DFT results

* AgIn4AlSe8 in P-42m: hybrid DFT (HSE06) calculated energy band gap 1.38 eV
* AlO3Si in P-31m, no. 162, with the lattice vectors of InSiO3: DFT (r2SCAN) calculated energy band gap 3.27 eV
* As3Ba2I3Ra4 in P-1, no. 2: r²SCAN+SOC calculated energy band gap 1.48 eV
* Ba2N in P4/nmm: WC calculated energy band gap 0.00 eV [experiment: Ba2N (R-3m): band gap = 0 eV (metallic, no gap)]
* AlGaIn2P4 in Cm, no. 8, under biaxial strain of -3.6% in the (100) plane, other dimensions fixed: evGW0@PBEsol calculated energy band gap 1.55 eV [experiment: unstrained Al0.25Ga0.25In0.5P (alloy, F-43m): band gap = 2.25 eV (disordered alloy, at direct-indirect crossover composition)]
* ordered Ga0.25Al0.75N in C2/m, no. 12, (001) in-plane biaxial strain of -1%: hybrid DFT (HSE06) calculated energy band gap 4.64 eV [experiment: Ga0.25Al0.75N (alloy, wurtzite, P63mc): band gap = 5.25 eV (film, 300 K, deep-UV photoluminescence)]
* In7Sn2 in P-31m, no. 162, (11-20) in-plane biaxial strain of +0.8%: WC calculated energy band gap 0.00 eV
* CdKO4P in I-4, no. 82: WC calculated energy band gap 3.35 eV
* CuAu-ordered GaAlN2 in P-4m2, at 10 GPa: PBE0 calculated energy band gap 5.28 eV
* AgNb5 in Cmmm, no. 65, [100] axis strained uniaxially by -3%: HSEsol calculated energy band gap 0.00 eV
* S2Sb2Se in R-3m, no. 166, 3 GPa: r²SCANh calculated energy band gap 0.77 eV [experiment: S2Sb2Se (alloy, Pnma): band gap = 1.42 eV (film, optical transmission)]
* N2OTi2 in I4/mmm, no. 139, with the lattice vectors of Zr2N2O: PBEsol+U calculated energy band gap 1.35 eV
* NbO6ScSr2 in Fm-3m, no. 225, with the lattice vectors of Ba2ScNbO6: DFT (PBEsol) calculated energy band gap 2.69 eV
* F2K3Rb3Te2 in Fmmm, no. 69: r²SCAN0 calculated energy band gap 4.05 eV
* S3SnZn in R-3, no. 148: HSE06+D3(BJ) calculated energy band gap 2.27 eV
* β-cristobalite-type GeO2 in I-42d, no. 122: hybrid DFT (HSE06) calculated energy band gap 5.86 eV [experiment: GeO2 (rutile, P42/mnm): band gap = 4.68 eV (10 K, optical absorption)]
* Ta2PtPd in Cmmm: WC calculated energy band gap 0.00 eV
* Zr3Au in P4/mmm: DFT (r2SCAN) calculated energy band gap 0.00 eV [experiment: Zr3Au (Pm-3n): band gap = 0 eV (a metal, no gap)]
* Li6YLuAs4 in C2/m: HISS calculated energy band gap 0.92 eV
* As3Hf2Sn in P-4m2, no. 115: N12-SX calculated energy band gap 0.00 eV
* AlInTe3 in C2/m, no. 12: HSE06+D3(BJ) calculated energy band gap 0.47 eV
* In2Se in C2/m, no. 12, with the lattice vectors of In2Te: HSEsol calculated energy band gap 0.00 eV
* GdCuOSe in P4/nmm, +2.25% uniaxial strain along [100]: HSEsol calculated energy band gap 2.23 eV
* orthorhombic AgAlO2: r²SCAN+D3(BJ) calculated energy band gap 1.28 eV [experiment: band gap = 2.8 eV (powder)]